W3Ni2N (P4132): theory against experiment

Lattice constant a: calculated: r2SCAN meta-GGA 6.625 Å | experiment: 6.663 Å (powder X-ray diffraction)